First-principles data

## K4PbF6 in R-3c, #167, F 1s
HSE06 results
binding energy from the valence band top: 680.63 eV

## Cu4O(AsO4)2 in P-1
r2SCAN results
volume: 12.1 Å³ per atom
experiment: volume 12.00 Å³/atom (diffraction)

## Sb2SiTe4 in R-3m, #166, holes in the valence band
HSE06 with spin–orbit coupling results
Seebeck coefficient at 300 K (doping 1e+18 per cm³): 226 μV/K
Seebeck coefficient at 300 K (doping 1e+19 per cm³): 168 μV/K
Seebeck coefficient at 300 K (doping 1e+20 per cm³): 126 μV/K
Seebeck coefficient at 300 K (doping 1e+21 per cm³): 37 μV/K

## W2MoSe6 in P3m1, #156
r²SCAN and r²SCAN+rVV10 results
electronic permittivity: 11.5
ionic permittivity: 0.18
refractive index: 3.39
birefringence: 1.437
reflectance below the gap: 0.297
electronic polarisability: 35.6 Å³ per formula unit

## SrInAsO in P63mc, at 600 K
r2SCAN results
lattice thermal conductivity: 2.4 W/(m K)
isotopically pure lattice thermal conductivity: 2.4 W/(m K)
lattice thermal conductivity in 100 nm grains: 1.8 W/(m K)
lattice thermal diffusivity: 1.4 mm²/s
isochoric heat capacity: 1.74 MJ/(m³ K)
heat capacity weighted anharmonic linewidth percent of frequency: 3.8

## BiS2 in C2/m, #12, conduction electrons
HSE06 with spin–orbit coupling results
Seebeck coefficient at 300 K (doping 1e+18 per cm³): -522 μV/K
Seebeck coefficient at 300 K (doping 1e+19 per cm³): -325 μV/K
Seebeck coefficient at 300 K (doping 1e+20 per cm³): -141 μV/K
Seebeck coefficient at 300 K (doping 1e+21 per cm³): -26 μV/K

## ZrP2Se6 in R3, #146
r²SCAN with spin–orbit coupling results
undoped conductivity over relaxation time (900 K): 0.00030 ×10¹⁸ per Ω m s

## Na2CS3 in C2/c, #15
HSE06 results
electronic permittivity: 3.54
refractive index: 1.88
birefringence: 0.326
reflectance below the gap: 0.094
electronic polarisability: 14.1 Å³ per formula unit